First-principles data

| Formula | Space group | System | Method | Volume [Å^3/atom] | experimental value |
|---|---|---|---|---|---|
| AgZn2GaS4 | I-42m | - | HSE06+D3 | 20.0 | - |
| TaNbO4 | I41/a | - | r2SCAN | 11.7 | - |
| MgCdGe$_{2}$As$_{4}$ | I-4 | - | HSEsol | 24.3 | - |
| Cd$_{3}$O$_{2}$S | Cc | - | HSE06 | 18.8 | - |
| YCl | R-3m | - | rev-vdW-DF2 | 27.5 | - |
| Ir3Al4 | Pnma | no spin | r2SCAN | 15.2 | - |
| TiBe$_{3}$Cd$_{4}$Sn$_{8}$P$_{16}$ | I-4 | - | r2SCAN | 23.2 | - |
| Sc2SbP | R-3m | - | r2SCAN | 21.9 | - |
| Sr$_{23}$ScHf$_{4}$O$_{32}$ | Cmmm | - | r2SCAN0 | 16.9 | - |
| C4H10N2S | P21/c | - | r2SCAN+rVV10 | 9.1 | volume 9.21 Å³/atom (100 K, diffraction) |
| SrLuCuS$_{3}$ | Cmcm | - | r2SCAN | 21.1 | volume 21.15 Å³/atom (298 K, diffraction) |
| NaCd$_{11}$(CN$_{2}$)$_{12}$ | C2/m | - | B3LYP | 13.8 | - |
| SrCu$_{2}$GeSe$_{4}$ | P3$_{1}$21 | - | r2SCAN | 24.1 | - |
| triclinic Mn$_{4}$Al$_{11}$ | - | - | r2SCAN | 14.2 | volume 14.45 Å³/atom (diffraction) |
| LuRuB$_{2}$ | Pnma | - | PBEsol | 11.6 | volume 11.93 Å³/atom (diffraction) |
| LaMoO4 | C2/c | - | r2SCAN+U | 13.8 | - |